Computed values

At the BLYP level, orthorhombic BiTaO4 (bismuth tantalate) (Pnna) shows a high-frequency dielectric constant of 5.57.
At the revPBE+D3 level, tetragonal PbTiO3 (P4mm) shows a formation enthalpy of -2.26 eV per atom. In experiments on it, the formation enthalpy is -1198.7 kJ/mol (macedonite, 298.15 K).
At the HSEsol level, zinc-blende copper(I) chloride (F-43m) shows a calculated bandgap energy of 2.29 eV. When CuCl (F-43m) is measured, the band gap is 3.4 eV (direct).
According to AM05, CdSiO3 (P21/c) has an average volume per atom of 12.8 Å³ per atom. Experimentally, it has a volume of 12.62 Å³/atom (293 K, diffraction).
At the MS2 level, 2D layered perovskite cesium antimony iodide shows a formation enthalpy of -0.95 eV per atom.
According to optB86b-vdW, CoSb3 (Im-3) has a bulk modulus B of 89 GPa. As measured, it has a bulk modulus of 82 GPa (skutterudite, 298 K, 95% dense).
At the evGW0 level, Cs2AgBiBr6 (Fm-3m) (on the r2SCAN+rVV10 structure) shows a calculated bandgap energy of 2.82 eV. When Cs2AgBiBr6 (Fm-3m) is measured, the band gap is 1.95 eV (double perovskite, diffuse reflectance).
At the HSE06 level, monoclinic AsSeI (P21/c) (remark: it relaxed far from the starting structure) shows an average volume per atom of 35.8 Å³ per atom. In the lab, it shows a volume of 30.09 Å³/atom (diffraction).
At the RPBE level, zinc aluminate spinel shows an average volume per atom of 10.0 Å³ per atom. When it is measured, the volume is 9.46 Å³/atom (diffraction).
At the revTPSS level, ilmenite-type cobalt(II) titanate shows a formation enthalpy of -2.15 eV per atom. Experimentally, it has a formation enthalpy of -1207.5 kJ/mol (trigonal, 298 K).
At the r2SCAN+rVV10 level, LiI (Fm-3m) shows an a of 5.964 Å. Experimentally, it has a = 6 Å (rock salt, X-ray diffraction).
At the PBE level, tetragonal TbB4 (terbium tetraboride) (P4/mbm) shows a bulk modulus B of 180 GPa. Experiment gives it a bulk modulus of 176.1 GPa (powder, 295 K, diamond-cell XRD to 10 GPa).
At the optB86b-vdW level, matlockite-type bismuth oxide iodide shows an average volume per atom of 24.7 Å³ per atom. Experiment gives BiOI (P4/nmm) a volume of 24.16 Å³/atom (diffraction).
At the vdW-DF2 level, ZnSeO3 (Pbca) shows a calculated bandgap energy of 3.68 eV.
According to BLYP, monoclinic Cu2O(SO4) (copper oxysulfate) (C2/m) (remark: in its own antiferromagnetic order) has a magnetic moment per atom of 0.00 Bohr magnetons per atom. Experimentally, CuS0.5O2.5 (alloy, C2/m) has a saturation moment per atom of 0.0575 μB (along b, 1.5 K, neutron diffraction).
At the PBEsol level, orthorhombic iodine (Cmce) shows an average volume per atom of 39.7 Å³ per atom. Measurements on it find a volume of 41.15 Å³/atom (100 K, diffraction).
At the optB88-vdW level, magnesium metasilicate ilmenite shows an elastic stiffness c33 of 349 GPa, an elastic stiffness c44 of 99.9 GPa and an elastic stiffness c66 of 144 GPa. When MgSiO3 (R-3) is measured, the C33 is 382 GPa (ilmenite structure, 298 K), the C44 is 106 GPa (ilmenite structure, 298 K) and the C66 is 152 GPa (ilmenite, single crystal).
According to HSEsol, D03 triiron silicide has an average volume per atom of 11.4 Å³ per atom. In experiments on it, the volume is 11.34 Å³/atom (diffraction).
According to vdW-DF2, monoclinic NbPt3 intermetallic (P21/m) has a formation enthalpy of -0.62 eV per atom.
According to HSE06+D3, tetragonal Cu3SbSe4 (I-42m) has a formation enthalpy of -0.22 eV per atom. In experiments on Cu3SbSe4 (I-42m), the formation enthalpy is -178 kJ/mol (at 298 K, by electromotive force measurements).
At the revPBE level, rhombohedral PrAlO3 (praseodymium aluminate) (R-3c) shows an ε(0) of 28.8. Experiment gives PrAlO3 (R-3c) a static permittivity of 25.
At the r2SCAN+D4 level, Heusler SnZrNi2 shows an a of 6.249 Å. As measured, it has a = 6.27 Å (MnCu2Al type (Heusler), X-ray powder diffraction).
At the MS2 level, tetragonal PbLi2GeS4 (I-42m) shows an average volume per atom of 20.6 Å³ per atom.
According to r2SCAN+D3, monoclinic KLuW2O8 (potassium lutetium tungstate) (C2/c) (remark: the highest of several in any direction) has a zone-centre longitudinal optic mode frequency of 949 1/cm.
At the PBEsol level, marcasite chromium diantimonide shows a calculated minimum direct energy gap of 0.29 eV.
According to BEEF-vdW, hexagonal Bi3TeO9B (P63) has an average volume per atom of 14.8 Å³ per atom. In experiments on it, the volume is 13.97 Å³/atom (293 K, diffraction).
According to AM05, AlB2-type lutetium diboride (P6/mmm) has a formation enthalpy of -0.73 eV per atom.
At the PBE+D3 level, lacunar spinel V4GaS8 (F-43m) shows an average volume per atom of 16.7 Å³ per atom. When V4GaS8 (F-43m) is measured, the volume is 17.34 Å³/atom (diffraction).
According to PBE0, brucite magnesium hydroxide (P-3m1) has an a of 3.150 Å and a c of 4.777 Å. Measurements on Mg(OH)2 (P-3m1) find a = 3.147, c = 4.769 Å (brucite, 299 K, X-ray diffraction).
At the r2SCAN level, B2 thallium(I) bromide shows an a of 3.997 Å. Experimentally, it has a = 3.97 Å (cubic).
According to r2SCAN, corrected for spin-orbit coupling, triclinic Rb2In2Te6O16 (P-1) has a formation enthalpy of -1.38 eV per atom.
At the LDA level, LaOs4Sb12 (Im-3) shows a magnetic moment per atom of 0.00 Bohr magnetons per atom.